{"compound": "AgIn", "space_group": "P-6m2", "system": "+4.5% biaxial strain in the (0001) plane", "method": "DFT-PBEsol", "volume [Å³/atom]": 21}
{"compound": "SbGaSeTe₂", "space_group": "#160", "method": "PBEsol+D3(BJ)", "remark": "doubtful: it includes the strain energy of another functional's geometry", "energy of formation [eV/atom]": -0.2}
{"compound": "Pt₃PdSi₄", "space_group": "#6", "system": "-1.2% (100) biaxial strain", "method": "DFT-PBEsol", "volume [Å³/atom]": 15}
{"compound": "PtPb₄", "space_group": "#125", "system": "-1.5% (100) biaxial strain", "method": "DFT-PBEsol", "lattice constant c [Å]": 5.795, "density [g/cm³]": 13.01, "mean distance to the nearest neighbour [Å]": 2.884, "shortest distance from Pb to its first shell of neighbours [Å]": 2.884, "longest distance from Pb to its first shell of neighbours [Å]": 3.743, "strain normal to the (100) plane [%]": 1.621, "lab value": "unstrained PtPb4 (P4/nbm): a = 6.695, c = 6.009 Å (X-ray diffraction)"}
{"compound": "La₃ScO₆", "space_group": "#146", "system": "+1.6% (0001) biaxial strain", "method": "B3LYP", "computed band gap [eV]": 5.5}
{"compound": "GaAl₃B₂N₆", "space_group": "#156", "system": "under an applied pressure of 12 GPa", "method": "DFT-PBEsol", "change in volume [%]": -4.765}
{"compound": "Mg₂ScTaO₆", "space_group": "#25", "method": "DFT (LDA)", "remark": "doubtful: it relaxed to a cell whose proportions differ from the given one's by over 8%", "hole mass (harmonic mean over directions) [m_e]": 1.299}
{"compound": "wurtzite GaAs", "space_group": "#186", "method": "DFT (LDA)", "bulk modulus [GPa]": 74, "lab value": "GaAs (F-43m): bulk modulus = 74.9 GPa (300 K)"}
{"compound": "InBPSb", "space_group": "#25", "method": "PET-OMAD-S (machine-learned potential)", "volume [Å³/atom]": 21}
{"compound": "Sn₃SSeTe", "space_group": "#156", "method": "PET-MAD-S 1.6 (machine-learned potential)", "energy of formation [eV/atom]": -0.4}
{"compound": "InGaNAs", "space_group": "#160", "system": "+2.4% (0001) biaxial strain", "method": "DFT-PBE", "strain normal to the (0001) plane [%]": -1.754}
{"compound": "Pb₇S₆Se", "space_group": "#12", "system": "+2% axial strain in the [001] direction", "method": "DFT (r2SCAN)", "volume [Å³/atom]": 27}
{"compound": "orthorhombic BaTiO₃", "system": "+0.75% axial strain in the [001] direction", "method": "DFT (LDA)", "volume [Å³/atom]": 12, "lab value": "unstrained BaTiO3 (Amm2): volume = 12.85 Å³/atom (diffraction)"}
{"compound": "B2 MnAu", "space_group": "#221", "method": "DFT (LDA)", "remark": "doubtful: it includes the strain energy of another functional's geometry", "energy of formation [eV/atom]": 0.3}
{"compound": "Hf₃ZrNb₂N₆", "space_group": "#156", "method": "PET-OMat-S (machine-learned potential)", "lowest optical phonon at the zone centre (negative if imaginary) [cm⁻¹]": 68.91}
{"compound": "CaZrPd₂Pb", "space_group": "#65", "system": "under an applied pressure of 1 GPa", "method": "DFT-PBEsol", "longest distance from Pb to its first shell of neighbours [Å]": 3.511, "change in volume [%]": -1.098}
{"compound": "W₂Mo₂STe₇", "space_group": "#6", "system": "+2% axial strain in the [100] direction", "method": "HSE06@PBE", "computed band gap [eV]": 1.0}
{"compound": "Ba₃N", "space_group": "#193", "system": "+0.5% axial strain in the [0001] direction", "method": "DFT-PBE", "lattice constant a [Å]": 7.708, "lattice constant c [Å]": 7.092, "density [g/cm³]": 3.877, "mean distance to the nearest neighbour [Å]": 2.740, "shortest distance from Ba to its first shell of neighbours [Å]": 2.740, "longest distance from Ba to its first shell of neighbours [Å]": 2.740, "lab value": "unstrained Ba3N (P63/mcm): a = 7.642, c = 7.05 Å (293 K)"}
{"compound": "GeGa₄Te₇", "space_group": "#164", "method": "DFT (r2SCAN)", "density of states within about 0.4 eV of the Fermi level [states/eV per atom]": 0.394}
{"compound": "WReO₆", "space_group": "#139", "method": "DFT (r2SCAN)", "remark": "doubtful: the k-mesh, or the interpolation on it, may be too coarse", "density of states within about 0.4 eV of the Fermi level [states/eV per atom]": 0.150}
{"compound": "CdZn₅O₆", "space_group": "#156", "system": "under an applied pressure of 8 GPa", "method": "HSE06@PBE", "computed smallest direct gap [eV]": 1.746}
{"compound": "PtIrSi₂", "space_group": "#31", "system": "+2% (001) biaxial strain", "method": "PET-OMat-S (machine-learned potential)", "energy relative to the unstrained cell [meV/atom]": 12.87, "mean in-plane stress, positive in tension [GPa]": 6.757}
{"compound": "RbLaS2", "space_group": "R-3m", "system": "+2.4% biaxial strain in the (10-10) plane, other dimensions held", "method": "DFT (r2SCAN)", "remark": "without LO-TO splitting", "top optical phonon [cm-1]": 234}
{"compound": "Al3GaN4", "space_group": "Pm-3m", "system": "at 16 GPa", "method": "DFT-PBEsol", "volume [Å³/atom]": 8}